HfSi6C3Ge4 [#160] / SOGGA / density of states within about 0.4 eV of the Fermi energy 0.200 states/eV per atom
BaCa2GaO4F [I4/mcm] / PBEsol+D3(BJ) (remark: doubtful: it includes the strain energy of another functional's geometry) / ΔEf -3.13 eV per atom
LaTaN2O [P3221] / HSEsol / calculated lowest direct band-gap energy E_dir 2.332 eV / directionally averaged hole effective mass (harmonic mean) 1.026 mₑ / median photon energy of the optical transitions 6.035 eV; vs measured: LaTaN2O (alloy, Imma): band gap = 2.0 eV (optical measurement)
SnGe2SiO8 [#65], under uniaxial strain of -0.8% in the [010] direction / MACE-MPA-0 (machine-learned potential) / average volume per atom 9.9 A^3/atom
IrSn2 [Fm-3m], +0.75% biaxial strain in the (110) plane / MS1 / average volume per atom 21.3 A^3/atom; vs measured: unstrained IrSn2 (Fm-3m): volume = 21.22 Å³/atom (diffraction)
LiMgAl4 [#216] / MACE-MPA-0 (machine-learned potential) / minimum optical phonon frequency ω_min at the Γ point (imaginary modes negative) 107.3 1/cm
C9H6AuClN3PS3 [P-1], at 2 GPa / HSE06+D3 / calculated lowest direct band-gap energy E_dir 3.901 eV / directionally averaged hole effective mass (harmonic mean) 1.654 mₑ
LaSnO2Br [#8] / HSE06 hybrid DFT / calculated band-gap energy 3.18 eV
Sn2ZrO4 [#135], keeping the Sn2TiO4 lattice / B3LYP / calculated band-gap energy 2.94 eV
HfZrFe4 [P-3m1] / DFT (PBEsol) / calculated band-gap energy 0.00 eV
ordered AlP0.6As0.4 [#5] / r2SCAN meta-GGA / directionally averaged hole effective mass (harmonic mean) 0.330 mₑ
W5TiNi2 [#115] / PET-OMat-S (machine-learned potential) / ΔEf 0.06 eV per atom
TiVN2 [#166], under uniaxial strain of -2.4% in the [11-20] direction / DFT (PBEsol) / density of states within about 0.2 eV of the Fermi energy 0.522 states/eV per atom / ⟨vF⟩ 4.968 10⁵ m/s / strain-induced change in total energy 7.843 meV per atom / uniaxial stress (+ tensile, − compressive) -11.68 GPa
Ba5AuZn4 [#123] / DFT (PBEsol) / average volume per atom 31.3 A^3/atom
MgLi2SiS4 [#121] / r2SCAN meta-GGA / average volume per atom 20.1 A^3/atom
NbVRu4Zn2 [P4/mmm] / PET-OMAD-S (machine-learned potential) / average volume per atom 13.7 A^3/atom
TcCuF6 [#148], under biaxial strain of +0.75% in the (0001) plane / r2SCAN meta-GGA / strain-induced change in total energy -0.030 meV per atom / mean biaxial stress (tension positive) 0.353 GPa
Sn2Cd3Se2Te3 [#44] / HSEsol / calculated band-gap energy 0.00 eV
Na2MnSnO4 [#10], spin-restricted / DFT (PBEsol) / average volume per atom 11.2 A^3/atom
AgCuZnSiTe4 [#82] / DFT (PBEsol) (remark: without LO-TO splitting) / highest phonon wavenumber at q = 0 (without LO–TO splitting) 339 1/cm
Pt5PdZn4 [#123] / PET-OMat-S (machine-learned potential) / ΔEf -0.47 eV per atom
Fe4Pt3Ni [#47] / SCAN / density of states within about 0.2 eV of the Fermi energy 0.577 states/eV per atom / degree of spin polarisation around EF -48.99 % / largest atomic spin magnetic moment 3.180 μ_B
ScSnN2 [P4/mmm] / DFT-LDA / density of states within about 0.2 eV of the Fermi energy 0.301 states/eV per atom / ⟨vF⟩ 7.240 10⁵ m/s
Mn5In [#65], uniaxial strain ∥ [010]: +2%, transverse dimensions constant / DFT (PBEsol) / density of states within about 0.2 eV of the Fermi energy 0.992 states/eV per atom / degree of spin polarisation around EF 0.05 % / largest atomic spin magnetic moment 3.176 μ_B / strain-induced change in total energy 3.437 meV per atom / uniaxial stress (+ tensile, − compressive) 4.493 GPa
Fe2IrZn [Cmmm], spins up-up-down / rMS-RPBEl / density of states within about 0.4 eV of the Fermi energy 0.761 states/eV per atom / degree of spin polarisation around EF -13.08 % / largest atomic spin magnetic moment 2.700 μ_B / energy relative to the FM-initialized state 58.73 meV per Fe atom
Fr2NaLiSe2 [#115] / DFT (PBEsol) / bulk modulus B 20 GPa
Rb2TiWN4 [#82], under biaxial strain of +2% in the (001) plane / PET-OMat-S (machine-learned potential) / average volume per atom 19.6 A^3/atom
LuNiZn4 [#216] / HISS / average volume per atom 15.5 A^3/atom
Hf4VRuN4 [#8] / MACE-MPA-0 (machine-learned potential) / Hill shear modulus 98.40 GPa / E_Hill 254.9 GPa / Poisson's ratio from the Hill-averaged bulk and shear moduli 0.295 / longitudinal wave speed cL in a polycrystal 5.306 km s⁻¹ / S-wave velocity of the polycrystalline material 2.860 km s⁻¹ / Debye temperature derived from elastic moduli 407.1 K
LiAgAuTaTe4 [#16] / HSE06 hybrid DFT / calculated band-gap energy 1.47 eV
Al6N3As2Bi [#8] / PET-MAD-S 1.6 (machine-learned potential) / minimum optical phonon frequency ω_min at the Γ point (imaginary modes negative) 61.68 1/cm
wolframite-type InNbO4, uniaxial strain ∥ [010]: +1.5%, transverse dimensions constant / r2SCAN meta-GGA / threshold energy for strong absorption (10 per micrometer) 4.161 eV / reflectivity at 589 nm 15.69 % / index of refraction at 589 nm 2.312 / extinction coefficient κ (λ = 589 nm) 0.000 / index of refraction at 193 nm 1.885 / extinction coefficient κ (λ = 193 nm) 1.325